First-principles data

| Crystal | Symmetry | Case | Method | Remark | Formation energy from the elements [eV/atom] | experiment |
|---|---|---|---|---|---|---|
| LaAuSn | P63mc | - | DFT (PBE) | - | -0.9 | - |
| PbCrF5 | P21/c | - | PBE+U | - | -2.9 | - |
| CsReS4 | I41/amd | - | DFT (PBEsol) | doubtful: it includes the strain energy of another functional's geometry | -0.5 | - |
| InAlSb2 | P3m1, #156 | - | PET-OMAD-S (machine-learned potential) | - | -0.1 | - |
| MoRhCo2 | P3m1 | - | MS2 | doubtful: it includes the strain energy of another functional's geometry | 0.1 | - |
| PbGe7 | I-42m, #121 | - | MACE-MPA-0 (machine-learned potential) | - | 0.1 | - |
| LuPtGa2 | P4/mmm, #123 | - | DFT (PBE) | doubtful: it includes the strain energy of another functional's geometry | -0.7 | - |
| CaHCl (calcium hydride chloride) | P6_3/mmc, #194 | - | PET-OMAD-S (machine-learned potential) | - | -1.5 | CaHCl (P4/nmm): formation enthalpy = -504.2 kJ/mol, or -1.742 eV per atom (at 298 K) |
| ZrSi5C5Sn | Cm, #8 | - | DFT (PBEsol) | - | 0.1 | - |
| K2CuSbCl6 | Fm-3m, #225 | - | rSCAN | doubtful: it includes the strain energy of another functional's geometry | -1.4 | - |
| MgZnSe2 | R3m, #160 | - | r2SCAN meta-GGA | doubtful: it includes the strain energy of another functional's geometry | -1.1 | - |
| HfNb3Si4 | Pm, #6 | - | rev-vdW-DF2 | - | -0.6 | - |
| TaNb2N3 | C2/m | - | PET-OMat-S (machine-learned potential) | - | -1.1 | - |
| MoReS2Se2 | P3m1, #156 | - | DFT-LDA | doubtful: it includes the strain energy of another functional's geometry | -0.6 | - |
| TiCuRu2 | R3m, #160 | - | PET-OMat-S (machine-learned potential) | - | 0.1 | - |
| W3MoSe8 | Cmcm, #63 | - | PET-OMat-S (machine-learned potential) | doubtful: it includes the strain energy of another functional's geometry | -0.6 | - |
| SiGe | P6_3/mmc, #194 | - | DFT-LDA | - | 0.3 | - |
| NaMgF3 | Cmcm | started as Cmcm | r2SCAN meta-GGA | - | -3.5 | NaMgF3 (Pnma): formation enthalpy = -1716 kJ/mol (298 K) |
| ZrCr6Ga6 | Immm | - | DFT (PBE) | - | -0.1 | - |
| NiSnSb2 | R3m, #160 | - | DFT (PBEsol) | - | 0.3 | - |
| CsFeBr4 | P4/mmm, #123 | - | DFT (PBEsol) | - | -1.0 | - |
| Sn3ReS6Se2 | P3m1, #156 | - | PET-OMat-S (machine-learned potential) | doubtful: it includes the strain energy of another functional's geometry | -0.1 | - |
| BaCaGa4 | Pmmm | - | DFT (PBEsol) | doubtful: it includes the strain energy of another functional's geometry | -0.5 | - |
| Ti2SeTe3 | P3m1 | - | r2SCAN meta-GGA | doubtful: it includes the strain energy of another functional's geometry | -0.8 | - |
| ZnO (zinc(II) oxide) | P6_3/mmc, #194 | - | PBE+D2 | doubtful: it includes the strain energy of another functional's geometry | -1.2 | ZnO (P63mc): formation enthalpy = -83.17 kcal/mol (powder, 298 K, inactive, BET 0.5 m2/g) |
| Cs2KLiCl4 | P4mm, #99 | - | DFT (PBEsol) | - | -1.9 | - |
| TiTaSi2 | Pmmm, #47 | - | DFT-LDA | - | -0.5 | - |
| BaSrZr2O6 | P4/mmm, #123 | - | vdW-DF-cx | doubtful: it includes the strain energy of another functional's geometry | -3.6 | - |
| ScCuOTe | Pmm2, #25 | - | DFT (PBE) | - | -1.4 | - |
| CuBr (cuprous bromide) | P6_3/mmc, #194 | - | MS2 | - | -0.1 | CuBr (F-43m): formation enthalpy = -104.6 kJ/mol (298 K) |
| TiTaGe2Si2 | F222 | - | DFT-LDA | - | -0.5 | - |
| SnSi3CGe3 | Pmm2, #25 | - | rSCAN | doubtful: it includes the strain energy of another functional's geometry | 0.3 | - |